Simulation summary

antifluorite dimagnesium germanide (space group Fm3̄m, no. 225); LDA; longitudinal sound speed: 6.08 km/s; speed of sound (shear): 3.83 km/s; Debye temperature TD: 457 K; vs expt.: Debye temperature = 492 K (from elastic constants measured by sound velocities at 80-300 K)